First-principles data

- rhombohedral InBNSb in R3m, (11-20)-oriented surface, film thickness 5.4 Å: GGA-PBEsol γ_surf 0.66 J m⁻²
- HfSnSe4 in P2/m, sheet, 2 layers: PBE+D3(BJ) mean nearest-neighbour distance 2.686 Å, thickness between the outermost atoms 9.347 Å, average spacing between adjacent layers 6.145 Å
- CrB-type calcium monosilicide in Cmcm: GGA-PBE V/N 23.8 A^3/atom [experimental value: volume = 24.22 Å³/atom (diffraction)]
- monoclinic platinum palladium germanide PtPd₃Ge₄ in Pm, neutral Hᵢ defect, 32-atom supercell, referenced to the pure elements: GGA-PBE E_f 1.04 eV
- hexagonal Al-Nb compound AlNb₂ in P6₃/mmc, (11-20)-oriented surface, film thickness 7.0 Å: GGA-PBE density of states within about 0.2 eV of the Fermi energy 0.925 states/eV per atom
- rhombohedral scandium aluminum oxide Sc₃AlO₆ in R3: HSEsol theoretical width of the largest electronic gap close to E_F 6.247 eV, theoretical highest occupied to lowest unoccupied eigenvalue gap 6.247 eV
- CaMgAsBr in Pmm2, P substituting for As, 1 in 8: GGA-PBE a 4.566 Å, lattice parameter b 4.739 Å, c lattice constant 6.158 Å, average nearest-neighbor distance at the 4-coordinate dopant site 2.600 Å, volume change per atom -0.579 %
- rhombohedral scandium aluminate in R3c: GGA-PBEsol hole effective mass (harmonic mean over directions) 1.106 mₑ, VRH shear modulus G 105.4 GPa, isotropic Young's modulus in the Voigt–Reuss–Hill (VRH) scheme 267.1 GPa, elastic stiffness c11 386.2 GPa, elastic stiffness c12 177.2 GPa [experimental value: ScAlO3 (perovskite, Pnma): shear modulus = 140 GPa (isotropic aggregate)]
- monoclinic YGaSc₂Al₂N₆ in C2: DFT-LDA m_e* 0.41 mₑ
- orthorhombic NaGeNO in Pca2₁, (100)-oriented surface, film thickness 8.4 Å: GGA-PBEsol γ_surf 1.08 J m⁻²
- monoclinic lithium cobalt titanium oxide Li₂CoTiO₄ in C2/m: GGA-PBE VRH shear modulus G 61.09 GPa, isotropic Young's modulus in the Voigt–Reuss–Hill (VRH) scheme 156.0 GPa, max. atomic spin moment m_s 2.468 μB, ν_H 0.277, longitudinal sound speed in the polycrystalline material 6.884 km s⁻¹, polycrystalline shear wave velocity 3.823 km s⁻¹
- orthorhombic niobium vanadium oxide Nb₃VO₈ in Immm: DFT-LDA density of states within about 0.4 eV of the Fermi energy 0.517 states/eV per atom, spin polarization around the Fermi energy 17.38 %, max. atomic spin moment m_s 1.389 μB
- hexagonal lanthanum nickel zinc germanide La₂Ni₄Zn₃Ge₃ in P6/mmm: GGA-PBEsol ρ 8.001 g/cc, mean nearest-neighbour distance 2.593 Å, a 5.282 Å, c lattice constant 7.958 Å, average bond length from Ni to its 6 closest atoms 2.507 Å
- Ta2CN in Imm2, (100) surface, 7.4 Å film: r²SCAN+SOC E_vac − E_F 4.48 eV
- orthorhombic antimony sulfobromide in Pnma, As_S defect, 1 of 8 replaced: PBE+D3(BJ) ΔE_sub 1.85 eV
- InGa2N3 in Cm, (010) surface, 10.0 Å film: MACE-MPA-0+D3(BJ) (machine-learned potential) γ_surf 1.70 J m⁻²